DFT (LDA) run on GeSi2 (space group P3m1) finished: atomic volume = 20.5 Å^3/atom
DFT-PBEsol run on cubic SrSnO3 (space group Pm-3m) finished: atomic volume = 13.3 Å^3/atom; vs measured: SrSnO3 (Pnma): volume 13.13 Å³/atom (diffraction)
DFT-PBEsol run on TaNb5C6 (space group P-6), +2% biaxial strain in the (0001) plane finished: atomic volume = 12.2 Å^3/atom
DFT (r2SCAN) run on CdHgS2 (space group #160), (0001) in-plane biaxial strain of -1.2% finished: atomic volume = 25.5 Å^3/atom
DFT-PBEsol run on PbMgSeTe (space group #160) finished: atomic volume = 26.9 Å^3/atom
rVV10 run on PbGeSe3 (space group P3m1), -3% biaxial strain in the (0001) plane finished: atomic volume = 25.7 Å^3/atom
PET-MAD-S 1.6 (machine-learned potential) run on In3PAsSb (space group #44), (100) in-plane biaxial strain of -0.75% finished: atomic volume = 29.2 Å^3/atom
revTPSS run on Ta2NbSi6 (space group C222) finished: atomic volume = 14.3 Å^3/atom